Calculations on HfSn$_{2}$GeO$_{8}$ (P2/m, #10) with PW91 yield a calculated band-gap energy of 1.6 eV.
In experiments on AgI (P63mc), the band gap is 2.8 eV. Calculations on tetragonal silver monoiodide (P4/nmm, #129) with HSE06 yield a calculated band-gap energy of 2.3 eV.
When bulk GaP0.5As0.5 (alloy, F-43m) is measured, the band gap is 2.0 eV (300 K). Calculations on the ordered GaP$_{0.5}$As$_{0.5}$(11$\bar{2}$0) surface (P3m1, #156) (5.9-Å-thick slab) with HSE06@PBE yield a calculated band-gap energy of 1.5 eV.
With PBE, we obtain for a two-dimensional structure of SnCrTe$_{3}$ a calculated band-gap energy of 0.3 eV.
In the lab, GeSe (Pnma) shows a band gap of 1.26 eV (nanostructure, 4 layers, diffuse reflectance). Calculations on a two-dimensional structure of alpha-germanium(II) selenide (2 layers thick) with LDA yield a calculated band-gap energy of 0.9 eV.
Calculations on the TiNiSi$_{2}$(100) surface (Pmn2$_{1}$, #31) (5.7-Å-thick slab) with RPBE yield a calculated band-gap energy of 0.0 eV.
When InTe (P63/mmc) is measured, the band gap is 1.8 eV (film, 2 layers, scanning tunnelling spectroscopy). Calculations on InTe (P63/mmc) with PBE+D3 yield a calculated band-gap energy of 0.2 eV.
Calculations on Bi3SbTe6 (Pm) with HSE06@PBE yield a calculated band-gap energy of 0.5 eV.
Calculations on the Cd$_{2}$HgSeTe$_{2}$(11$\bar{2}$0) surface (P3m1, #156) (9.0-Å-thick slab) with PBEsol yield a calculated band-gap energy of 1.0 eV.
When bulk AgAlO2 (3-layer polytype, R-3m) is measured, the band gap is 3.2 eV (powder, diffuse reflectance). Calculations on the delafossite silver aluminium oxide(11$\bar{2}$0) surface (R$\bar{3}$m, #166) (4.3-Å-thick slab) with PBEsol yield a calculated band-gap energy of 1.5 eV.
Experimentally, bulk In0.5Ga0.5Sb (alloy, F-43m) has a band gap of 0.34 eV. With PBE, we obtain for the CuPt-ordered In$_{0.5}$Ga$_{0.5}$Sb(11$\bar{2}$0) surface (R3m, #160) (9.1-Å-thick slab) a calculated band-gap energy of 0.6 eV.
Calculations on the Ti$_{3}$NbN$_{4}$(11$\bar{2}$0) surface (R$\bar{3}$m, #166) (4.5-Å-thick slab) with WC yield a calculated band-gap energy of 0.0 eV.
Calculations on In3Al2GaP3As3 (P31m) with HSE06 yield a calculated band-gap energy of 1.1 eV.
Experimentally, Mg0.5Zn0.5O (alloy) has a band gap of 4.5 eV (film). Calculations on the (11-20) surface of MgZnO2 (P3m1) (4.9 Å film) with HSE06@PBE yield a calculated band-gap energy of 4.0 eV.
With LDA, we obtain for the Co$_{2}$NiSi$_{6}$(100) surface (I4/mmm, #139) (3.8-Å-thick slab) a calculated band-gap energy of 0.0 eV.
In experiments on bulk HfO2 (phase not stated), the band gap is 5.8 eV (approximate). Calculations on the (100) surface of HfO2 (Pca21) (7.8 Å film) with HSE06@PBE yield a calculated band-gap energy of 5.8 eV.